{"formula": "tin zirconium titanium oxide (Sn2ZrTiO6)", "sg": "P4mm", "case": "at 4 GPa", "xc": "MS2", "calculated lowest direct band-gap energy E_dir [eV]": 2.266}
{"formula": "magnesium zinc oxide (MgZn2O3)", "sg": "Imm2", "case": "at 10 GPa", "xc": "DFT-PBE", "calculated lowest direct band-gap energy E_dir [eV]": 1.580, "lab value": "MgZn2O3 (alloy, P63mc): band gap = 3.99 eV (film, optical transmission)"}